DFT results

Formula  Space group  measured  Functional  Result
MgCd2S3  Immm  -  r²SCAN+rVV10  formation energy -1.04 eV/atom
trirutile-type lithium hexafluorogermanate  -  Li2GeF6 (P321): volume 10.48 Å³/atom (diffraction)  HSE06 hybrid DFT  volume 10.4 Å³/atom
Pb7S2Br10  Pm  Pb7S2Br10 (hexagonal, P63/m): density 6.817 g/cm³ (calculated from X-ray cell)  r²SCAN+rVV10  density 6.87 g/cm³; energy above competing phases 9 meV/atom; cohesive energy 3.21 eV/atom
Na₂GeN₂  I-42d  -  HSE06 hybrid DFT  formation energy -0.09 eV/atom